PbMg3S4 in R3m, at 1 GPa; PBE (remark: doubtful); reciprocal of the direction-averaged inverse hole effective mass: 2.221 m_e
CrOF, 2D sheet; PBEsol; ionisation energy: 6.08 eV
BAlNSb in Pmm2, orthorhombic, at 3 GPa; PBEsol; V/N: 13.9 Å3/atom
Li8HfO6 in R-3, rhombohedral, under biaxial strain of +1.6% in the (0001) plane, other dimensions fixed; PBEsol; energy relative to the unstrained structure: 3.053 meV/atom; half-trace of the in-plane stress tensor (compression negative): 3.619 GPa
rock-salt LaS in Fm-3m, at 6 GPa; PBE; calculated band gap: 0.00 eV; vs expt.: LaS (Fm-3m) at ambient pressure: band gap = 0 eV (a metal, no gap)
PtSb2 (platinum diantimonide) in P-3m1, trigonal; PBE; DOS within ~0.4 eV of E_F: 0.519 states/eV per atom
Ca (calcium) in Fm-3m, cubic, at 8 GPa; rSCAN; V/N: 31.9 Å3/atom
Y2InGaO6 in R3, rhombohedral; HSE06; calculated band gap: 4.54 eV
MgHfHg6 in P-6m2; PET-OMat-S (machine-learned potential) (remark: without LO-TO splitting); highest phonon wavenumber at q = 0 (without LO–TO splitting): 168 cm-1
wurtzite zinc sulphide in P6_3mc, hexagonal, biaxially strained by -0.75% in the (10-10) plane; PBEsol; lowest q = 0 optical phonon frequency ν_opt (minus sign if imaginary): 67.62 cm-1; relative permittivity ε_r (electronic contribution, averaged over directions): 5.989; mean long-wavelength refractive index: 2.447; vs expt.: unstrained ZnS (zincblende, F-43m): electronic permittivity = 5.14, refractive index = 2.37 (average index)
WMnCo2P2 in Pmn21, +2% biaxial strain in the (100) plane; PBEsol; magnetic moment per atom: 0.58 μB/atom
Sc2GaAlO6 in Cm, monoclinic, biaxially strained by +3.6% in the (100) plane; PBEsol; V/N: 11.4 Å3/atom
Ge2CO2, 2D sheet, in-plane ε_xx = ε_yy = -3%; PBE+D3(BJ); energy relative to the unstrained structure: 21.45 meV/atom; mean in-plane 2D stress (positive = tensile): -6.206 N/m
NaCl-type indium arsenide; LDA (remark: doubtful: it includes the strain energy of another functional's geometry); relative total energy (P4/mmm phase taken as zero): -198.4 meV/atom
Ta2W3 in Fmmm, orthorhombic, ε_[100] = +2%, uniaxial; PBEsol; maximum distance from Ta to its first-shell neighbors: 3.267 Å; avg. transverse strain ε_T: -0.667 %
Sc2SeTe2 in R-3m, rhombohedral; LDA; DOS within ~0.2 eV of E_F: 0.132 states/eV per atom; isotropic shear modulus μ (Hill approximation): 27.75 GPa; Hill-averaged Young's modulus: 67.79 GPa; single-crystal elastic constant C11: 91.69 GPa; single-crystal elastic constant C12: 20.25 GPa; single-crystal elastic constant C13: 19.77 GPa
H4CoO2Cl2 in C2/m; rSCAN; largest on-site spin moment: 2.590 Bohr magnetons; vs expt.: ordered moment = 3.3 μB (for Co)
InCu3O2 in Pmma, orthorhombic; PBE; isotropic shear modulus μ (Hill approximation): 9.35 GPa; Hill-averaged Young's modulus: 26.71 GPa
MoCrC2 in P-3m1, trigonal; PBEsol; V/N: 9.2 Å3/atom
PdNiGeSi in P4mm, tetragonal; LDA; DOS within ~0.2 eV of E_F: 0.290 states/eV per atom; mean carrier speed at the Fermi energy: 6.566 10⁵ m/s
AlCu in P-6m2, hexagonal; r2SCAN (remark: doubtful: it includes the strain energy of another functional's geometry); ΔE_f: -0.14 eV/atom; vs expt.: AlCu (η2, C2/m): formation enthalpy = -39.9 kJ/mol
NbNi in P-6m2, hexagonal; r2SCAN; DOS within ~0.2 eV of E_F: 0.794 states/eV per atom; mean carrier speed at the Fermi energy: 4.221 10⁵ m/s
CuSnO2 in P4mm, tetragonal; SevenNet-l3i5 (machine-learned potential) (remark: doubtful: it includes the strain energy of another functional's geometry); ΔE_f: -0.85 eV/atom
Fe (iron) in Fm-3m, cubic; PBEsol (remark: doubtful); single-crystal elastic constant C44: 275.6 GPa; ν_VRH: 0.243; polycrystalline P-wave velocity: 7.837 km s⁻¹; polycrystalline shear wave velocity: 4.566 km s⁻¹; elastic-constant Debye temperature T_D: 703.6 K; vs expt.: Fe (Im-3m): longitudinal speed of sound = 5950 m/s (293 K); Fe (phase not stated): transverse speed of sound = 3240 m/s (Armco iron (commercially pure)), Debye temperature = 467 K (calorimetric, approximate high-temperature limit); Fe (α, Im-3m): Poisson's ratio = 0.29 (298 K)
LiRhAl2 in Fm-3m, cubic; r2SCAN; single-crystal elastic constant C44: 106.8 GPa; ν_VRH: 0.283; polycrystalline P-wave velocity: 6.565 km s⁻¹; polycrystalline shear wave velocity: 3.610 km s⁻¹; elastic-constant Debye temperature T_D: 503.7 K
SnGeHfSiO8 in Imm2, orthorhombic; PBEsol; B_0: 231 GPa
AuLi in P6_3/mmc, hexagonal; PBE; basal-plane ρλ: 30.48 10⁻¹⁶ Ω m²; (ρλ)_c: 8.027 10⁻¹⁶ Ω m²
Ba2SrTi3O9 in P3m1, -0.75% biaxial strain in the (001) plane; PBE; c lattice constant: 7.021 Å; calculated density: 5.524 g/cm3; average nearest-neighbor distance: 2.053 Å; shortest Sr–neighbor distance in the first coordination shell: 2.685 Å; maximum distance from Sr to its first-shell neighbors: 2.993 Å; lattice strain perpendicular to the (001) planes: 0.086 %
CsCuCl3 (cesium copper trichloride) in C222_1, orthorhombic, under biaxial strain of +1% in the (001) plane, other dimensions fixed; PBEsol (remark: doubtful); electron effective mass: 3.96 m_e
B2 CoGa in Pm-3m, cubic; PBE; V/N: 12.0 Å3/atom; vs expt.: volume = 11.92 Å³/atom (diffraction)
HfZrO4 in P-4m2, +1.5% biaxial strain in the (001) plane; LDA; lowest q = 0 optical phonon frequency ν_opt (minus sign if imaginary): 87.25 cm-1
AlSb (aluminum antimonide); PBE (remark: doubtful); static relative permittivity: 13.4; vs expt.: static permittivity = 11 (zincblende)